Calculated properties

crystal, symmetry, system, lab value, method, remark, result
Mo7Si3, P-1, -, -, r2SCAN, -, calculated bandgap energy 0.00 eV
DyCo4B, P6/mmm, -, -, r2SCAN, -, formation energy -0.22 eV per atom
Li4Pb3Ni3Nb2O16, Cm, -, -, r²SCAN+U, the magnetic order is undecided, magnetic moment per atom 0.07 Bohr magnetons per atom
FeRhO2(SO4), P2_1/c, -, -, r²SCAN+U+rVV10, -, V/N 10.7 A^3/atom
LaYH4, P4/nmm, -, -, r2SCAN, -, formation energy -0.75 eV per atom
NiPt, I4_1/amd, -, "Ni0.5Pt0.5 (alloy, Fm-3m): ordered moment = 0.28 μB (for Ni, magnetic diffuse neutron scattering), saturation moment per atom = 0.22 μB (average moment per atom)", r2SCAN, -, "largest local moment 0.90 μ_B; magnetization 0.56 T; absolute DOS spin polarization at E_F 68 %; lowest energy among non-FM spin configurations, referenced to FM 74 meV per magnetic atom"
OsTe2, Pa-3, -, -, "PBEsol, Reuss's bound at 300 K", -, "B_R (300 K, PBEsol) 142.7 GPa"
CaMnAl2O6, C2/m, -, -, r²SCAN+U, -, "largest local moment 2.64 μ_B; magnetization 0.00 T; lowest energy among non-FM spin configurations, referenced to FM -1 meV per magnetic atom"
YFe2IrB2, R-3m, -, -, r2SCAN, -, bulk modulus B 157 GPa
GaCl3, R-3c, -, GaCl3 (C2/m): volume = 29.31 Å³/atom (diffraction), r2SCAN, -, V/N 21.3 A^3/atom
BeO (beryllium oxide), Pa-3, -, BeO (P63mc): volume = 6.90 Å³/atom (diffraction), r2SCAN, -, V/N 6.8 A^3/atom
MgZn3Al4O10, Pmc2_1, treated as non-magnetic, -, r2SCAN, -, formation energy -2.71 eV per atom
CrTiF8, P-1, -, -, r²SCAN+U+rVV10, -, formation energy -3.08 eV per atom
Fe6Be27B4, R-3m, -, -, r2SCAN, -, mass density 3.58 g/cm^3; formation energy with respect to competing phases 31 meV atom⁻¹; cohesive energy 4.30 eV per atom; density of states at the Fermi energy 0.19 per eV per atom
Cr4S5, Cmc2_1, -, -, r2SCAN, -, formation energy -0.94 eV per atom
(100)-oriented W3MnCo4B4 surface, Pm, -, -, r2SCAN, -, surface formation energy 3.35 J m⁻²
CuCo3O4, C2, -, -, r²SCAN+U, -, "magnetization 0.00 T; lowest energy among non-FM spin configurations, referenced to FM -47 meV per magnetic atom"
Nb4BN2, Cmcm, -, -, r2SCAN, -, V/N 12.2 A^3/atom
Tl4In2Se5, Pna2_1, -, -, HSE06+D3, -, V/N 28.4 A^3/atom
Ca3Co2O5, Pmn2_1, -, -, r²SCAN+U, -, "largest local moment 2.48 μ_B; magnetization 0.00 T; lowest energy among non-FM spin configurations, referenced to FM -43 meV per magnetic atom"
(10-11)-oriented ScZrFe3Ge surface, P6_3mc, -, -, r2SCAN, -, surface formation energy 2.08 J m⁻²
Fe3Ni, P6_3/mmc, -, -, r2SCAN, -, mass density 7.97 g/cm^3; formation energy with respect to competing phases 119 meV atom⁻¹; cohesive energy 4.61 eV per atom; density of states at the Fermi energy 0.79 per eV per atom
Mn22GaB6, Fm-3m, -, -, r2SCAN, -, formation energy -0.18 eV per atom
MnCu2, P-3m1, -, -, r2SCAN, -, mass density 8.10 g/cm^3; formation energy with respect to competing phases 102 meV atom⁻¹; cohesive energy 3.63 eV per atom; density of states at the Fermi energy 0.41 per eV per atom